Simulation summary

Sr2PtAu (#123) | HSE06 hybrid DFT | near-Fermi-level density of states (DOS, window half-width ≈ 0.2 eV): 0.398 states/eV per atom | avg. Fermi velocity v_F: 6.963 10⁵ m/s | Voigt–Reuss–Hill shear modulus: 21.53 GPa | aggregate Young's modulus Y (VRH): 55.75 GPa | C11: 77.26 GPa | C12: 31.40 GPa
LaAgMgAl4 (#123), keeping the LaAgMgIn4 lattice | HSE06 hybrid DFT | lowest Γ-point phonon frequency excluding acoustic modes (imaginary reported as negative): 46.07 cm-1
Hf2RhNi (P4/mmm) | r2SCAN meta-GGA | compression modulus: 174 GPa
ScZn2 (#191) | MACE-MPA-0 (machine-learned potential) | mean atomic volume: 17.5 Å^3/atom
Si5CGe4 (I-4m2) | LAK (remark: doubtful: it includes the strain energy of another functional's geometry) | E_f: 0.26 eV per atom
α-As2Se3, -1% [001] uniaxial strain | rVV10 | calculated band-gap energy: 1.02 eV [observed: unstrained As2Se3 (P21/c): band gap 1.99 eV (single crystal, 10 K, electroabsorption)]
FrNa2AsTe4 (#121) | DFT-LDA | mean atomic volume: 36.9 Å^3/atom
CsInI2 (#166) | r2SCAN meta-GGA | theoretical density: 4.126 g/cm³ | average distance from each atom to its closest neighbor: 3.630 Å | cell parameter a: 5.222 Å | c lattice constant: 25.64 Å | average distance from the I site to its 6 nearest neighbors: 3.701 Å
Mg2SrBr6 (#189) | r2SCAN meta-GGA (remark: doubtful) | directionally averaged hole effective mass (harmonic mean): 0.862 m_0
MgSnO3 (R32) | r2SCAN meta-GGA (remark: without LO-TO splitting) | maximum zone-center phonon frequency (no LO-TO splitting): 666 cm-1
MgZn4S5 (I-4) | DFT (PBEsol) (remark: without LO-TO splitting) | maximum zone-center phonon frequency (no LO-TO splitting): 359 cm-1
CdHgZn2S4 (#8), +1.5% [010] uniaxial strain | DFT (PBEsol) | lowest Γ-point phonon frequency excluding acoustic modes (imaginary reported as negative): 30.06 cm-1
RbAlPH (#186) | optPBE-vdW | conduction-band effective mass: 0.46 m_0
MoCu (#123) | r2SCAN meta-GGA | calculated band-gap energy: 0.00 eV
In4BAs2PSb2 (Cm) | r2SCAN meta-GGA | max. Γ phonon freq. (computed cell): 567.8 cm-1 | mixing enthalpy with respect to Cm In4BAs3Sb2 and Cm In4BP3Sb2: 4.670 meV/atom
Ti2GaAl (#225) | MACE-MPA-0 (machine-learned potential) | E_f: -0.28 eV per atom
Ti3Mo (Immm) | r2SCAN meta-GGA | near-Fermi-level density of states (DOS, window half-width ≈ 0.2 eV): 1.195 states/eV per atom | avg. Fermi velocity v_F: 2.804 10⁵ m/s
K2CaPbO4 (#10) | HISS+SOC | calculated minimum direct energy gap: 3.940 eV | Voigt–Reuss–Hill shear modulus: 48.53 GPa | aggregate Young's modulus Y (VRH): 122.1 GPa | polycrystalline Poisson's ratio ν (Hill average): 0.258 | speed of sound (longitudinal, polycrystalline): 5.326 km s⁻¹ | transverse acoustic velocity v_T in polycrystalline form: 3.041 km s⁻¹
La2Cu3Ge (#25), keeping the La2Zn3Ge lattice | DFT (PBEsol) | intrinsic resistivity at 300 K: 65.4 μΩ·cm
BaScAgS2Se (#63), at a pressure of 2 GPa | r2SCAN meta-GGA | static ε_r: 23.2
Bi2VSbO8 (#82) | r2SCAN meta-GGA (remark: doubtful: the cell and its end members may not have kept one structure) | mixing enthalpy with respect to I41/a BiVO4 and I41/a BiSbO4: 12.65 meV/atom
Hg6SeTe5 (#25) | PET-MAD-S 1.6 (machine-learned potential) | mean atomic volume: 34.6 Å^3/atom
PdCu2 (C2/m), +2.4% uniaxial strain along [100], other dimensions held | MEAM (force field) | lowest Γ-point phonon frequency excluding acoustic modes (imaginary reported as negative): 103.9 cm-1
MgCd2SeSTe (#8) | vdW-DF2 | calculated minimum direct energy gap: 0.658 eV